r2SCAN+D4 gives RbNaAuAs (Ama2) an average volume per atom of 28.2 A^3/atom.

SG4 gives ordered In₀.₄Ga₀.₆As₀.₈Sb₀.₂ (R3m) an average volume per atom of 25.9 A^3/atom.

DFT (LDA) gives SrTiSi2O7 (Cmcm) an average volume per atom of 12.0 A^3/atom.

PET-OMAD-S (machine-learned potential) predicts that SrAgI₅Br (P1) has an average volume per atom of 40.2 A^3/atom.

DFT-PBEsol gives InGa6As4Sb3 (Cm) an average volume per atom of 25.8 A^3/atom.

DFT (LDA) predicts that BeInAlSe₄ (I4̄) has an average volume per atom of 23.0 A^3/atom.

PET-MAD-S 1.6+D3(BJ) (machine-learned potential) predicts that ordered Si₀.₅Ge₀.₅S₁.₅Se₀.₅ (P1) has an average volume per atom of 26.5 A^3/atom.

HISS predicts that Zr₂TiSn (P4/mmm) has an average volume per atom of 20.9 A^3/atom.

r2SCAN+D4 gives Na2LaBiS4 (P2/m) an average volume per atom of 24.4 A^3/atom.

vdW-DF3-opt2 gives NaNCO (Cmcm) an average volume per atom of 14.1 A^3/atom.

PET-OMAD-S (machine-learned potential) gives Cd3ZnSe3Te (Cm) (at 4.5 GPa) an average volume per atom of 26.0 A^3/atom.

DFT-r2SCAN predicts that Nb (Fddd) has an average volume per atom of 18.3 A^3/atom. When Nb (Im-3m) is measured, the volume is 18.56 Å³/atom (diffraction).

HSE03 predicts that Y3GaSe2 (Immm) (-1% biaxial strain in the (001) plane) has an average volume per atom of 24.2 A^3/atom.

DFT-HSE06 predicts that Ca₂PtGaO₆ (R3̄) has an average volume per atom of 11.2 A^3/atom.

HISS+SOC gives Mg2Zn3S3Se2 (R3m) an average volume per atom of 22.0 A^3/atom.

DFT-PBEsol predicts that CaCo₂Si₂ (I4/mmm) (+2% strain applied along the [110] axis) has an average volume per atom of 14.7 A^3/atom.